Computed values

Calculations on the Pt-Pd-Cd compound PtPd2Cd in Cmmm, No. 65 with optB88-vdW yield a computed band gap of 0.00 eV.

Calculations on Mn2InC2 (manganese indium carbide) in Cmmm, No. 65 with BEEF-vdW (remark: not the ground state) yield a computed band gap of 0.00 eV.

With MVS, we obtain for CsNaMoCl6 (cesium sodium molybdenum chloride) in P312, No. 149 a computed band gap of 0.00 eV.

Calculations on PbClI in Pnma, No. 62 with GW (G0W0@r²SCAN) yield a computed band gap of 3.62 eV.

Calculations on LaCuSnS3 (lanthanum copper tin sulfide) in P21/m, No. 11 ((001) biaxial strain, ε = +2%) with DFT-HSE06 yield a computed band gap of 2.00 eV.

With DFT-HSE06, we obtain for the Pt-Cu-Al compound PtCuAl2 in I-4m2, No. 119 a computed band gap of 0.00 eV.

With r²SCAN+SOC, we obtain for the Cr-Cu compound CrCu3 in Fm-3m, No. 225 (remark: not the ground state) a computed band gap of 0.00 eV.

Calculations on MgCd2Te3 (magnesium cadmium telluride) in Pm, No. 6 with DFT-PBEsol yield a computed band gap of 1.15 eV.

With HSE12s, we obtain for HfSnTe4 (hafnium tin telluride) in P-1, No. 2 a computed band gap of 0.00 eV.

Calculations on ScAl3O6 (scandium aluminum oxide) in P-6m2, No. 187 with DFT-HSE06 yield a computed band gap of 4.38 eV.

With DFT-PBEsol, we obtain for CuAl2Se3Br in Cm, No. 8 (same cell size and shape as CuAl2Se3I) a computed band gap of 1.03 eV.

With DFT-HSE06, we obtain for NbVB8 in C2/m (at 12 GPa) a computed band gap of 0.00 eV.

Calculations on the Sr-Ca-Cu-Al compound SrCaCuAl in Cm, No. 8 with HSE12 yield a computed band gap of 0.00 eV.

Calculations on NaTl3Br4 (sodium thallium bromide) in Cmmm, No. 65 with DFT-HSE06 yield a computed band gap of 2.74 eV.

Calculations on PbGe4C in P3m1, No. 156 (same cell size and shape as SnGe4C) with DFT-PBEsol yield a computed band gap of 0.00 eV.

Calculations on LuTaC2 in R-3m with DFT-r2SCAN yield a computed band gap of 0.00 eV.

Calculations on 2H-Si with DFT-r2SCAN yield a computed band gap of 0.61 eV. Measurements on it find a band gap of 1.2 eV (4-layer polytype, optical transmission).

With r²SCANh, we obtain for Cu2InGaSe4 (copper indium gallium selenide) in I-42m, No. 121 a computed band gap of 0.71 eV.

With SCAN0, we obtain for Ga2Sc3N5 (gallium scandium nitride) in R3m, No. 160 a computed band gap of 4.30 eV.

Calculations on Mo3AsP2 in P-6m2, No. 187 (same cell size and shape as Ta3AsP2) with DFT (LDA) yield a computed band gap of 0.00 eV.

With mBJ+SOC, we obtain for CdGa2Se4 in P-42m (on the lattice of CdGa2S4) a computed band gap of 2.33 eV. In experiments on unstrained CdGa2Se4 (defect chalcopyrite, I-4), the band gap is 2.43 eV (298 K).

With DFT-HSE06, we obtain for Au2MnGeS4 in I-4, No. 82 a computed band gap of 1.29 eV.

Calculations on the Ca-La-Ir-In compound CaLaIrIn in Amm2, No. 38 with DFT-PBEsol yield a computed band gap of 0.00 eV.

Calculations on MgHg2Se3 (magnesium mercury selenide) in P63mc, No. 186 (same cell size and shape as MgCd2Se3) with rSCAN yield a computed band gap of 0.22 eV.

Calculations on Li2ThGeSe4 in P2/m, No. 10 with TASK yield a computed band gap of 1.90 eV.

Calculations on YNiSb in F-43m with r²SCAN+rVV10 yield a computed band gap of 0.40 eV.

Calculations on SrMg2H6 (strontium magnesium hydride) in P-31m, No. 162 with optPBE-vdW yield a computed band gap of 3.19 eV.

Calculations on the Nb-W-Mo compound NbW2Mo5 in I4/mmm, No. 139 with DFT-r2SCAN yield a computed band gap of 0.00 eV.

Calculations on Mn2Ge (manganese germanide) in P63/mmc, No. 194 (sheared by +3% between the [0001] and [11-20] axes) with DFT (LDA) yield a computed band gap of 0.00 eV.

Calculations on Tl2H2I3Br in Fmm2, No. 42 ((001) biaxial strain, ε = -1%) with HISS yield a computed band gap of 2.86 eV.

With HSE12, we obtain for ZnMoN2 (zinc molybdenum nitride) in P63/mmc, No. 194 a computed band gap of 1.22 eV.

With DFT-HSE06, we obtain for KRbLaYTe3S in Pm a computed band gap of 2.23 eV.